Simulation summary

crystal & space group & system & method & remark & result & experiment \\
\hline
Ga2PAs & No. 8 & -0.8% axial strain in the [001] direction & MACE-MPA-0 (machine-learned potential) & - & E_strained − E_unstrained 0.412 meV/atom; uniaxial stress (tension positive) -0.735 GPa & - \\
TaMo & Cmmm & +0.75% biaxial strain in the (100) plane & PET-OMat-S (machine-learned potential) & - & E_strained − E_unstrained 1.889 meV/atom; mean in-plane stress (negative in compression) 2.397 GPa & - \\
InGaZnO4 & No. 160 & +2% (0001) biaxial strain & r2SCAN & - & electron band mass 0.22 m₀ & unstrained InGaZnO4 (amorphous): electron mass = 0.34 m_e \\
Sr2NiTeO6 & I4/m & - & PET-OMat-S (machine-learned potential) & not the ground state & V/N 12.8 Å^3/atom & Sr2NiTeO6 (C2/m): volume = 12.33 Å³/atom (diffraction) \\
Pb2Ga & No. 139 & - & PBE & doubtful & density of electronic states g(E) within roughly 0.2 eV on either side of the Fermi level 0.424 states/eV per atom; average Fermi velocity 12.57 10⁵ m/s & - \\
wurtzite MgSe & No. 186 & - & HSE06 & - & calculated E_gap 3.65 eV & MgSe (zincblende, F-43m): band gap = 4.0 eV \\
NiTa2O6 & P42/mnm & - & PBE & - & magnetic moment per atom 0.22 Bohr magnetons per atom & - \\
CoNi3Si8 & C2/m & +3.6% shear strain between [010] and [100] & LDA & - & density of electronic states g(E) within roughly 0.4 eV on either side of the Fermi level 0.190 states/eV per atom; E_strained − E_unstrained 3.296 meV/atom; shear stress component 2.207 GPa & - \\
Sn2Ge2SeSTe2 & No. 6 & +3% (001) biaxial strain & LDA & - & mean in-plane stress (negative in compression) 1.556 GPa & - \\
GeBiSbTe4 & R3m & -1.2% uniaxial strain along [1-100] & rev-vdW-DF2 & - & E_strained − E_unstrained 0.745 meV/atom; uniaxial stress (tension positive) -0.614 GPa & - \\
ZrSnSe4 & No. 115 & at 1 GPa & PBE & - & lattice parameter a 4.620 Å; lattice parameter c 7.133 Å; crystal density 5.735 g/cm³; average distance from each atom to its closest neighbor 2.678 Å; minimum first-shell coordination distance d_min of Sn 2.726 Å; largest Sn–ligand distance in the first coordination shell 2.726 Å & - \\
Mg3Y2As4 & No. 215 & +0.75% (001) biaxial strain & HSE06@PBE & - & calculated lowest direct band-gap energy E_dir 2.353 eV & - \\
LaCuGa3 & No. 119 & - & PBEsol & - & density of electronic states g(E) within roughly 0.2 eV on either side of the Fermi level 0.271 states/eV per atom & - \\
Mo4S5Se3 & No. 6 & -1.6% (001) biaxial strain & HSE06@PBE & - & calculated lowest direct band-gap energy E_dir 1.560 eV & - \\
Co2IrAl & Immm & - & PET-OMat-S (machine-learned potential) & - & G_Hill 83.18 GPa; Young's modulus (Voigt–Reuss–Hill average) 217.8 GPa; polycrystalline Poisson's ratio ν (Hill average) 0.309; polycrystalline P-wave velocity 5.201 km s⁻¹; polycrystalline transverse sound velocity 2.734 km s⁻¹; elastic-constant Debye temperature TD 391.4 K & - \\
Ni3Sn2Bi2 & Cm & - & MACE-MPA-0 (machine-learned potential) & without LO-TO splitting & highest-frequency Γ mode without LO–TO splitting 192 cm⁻¹ & - \\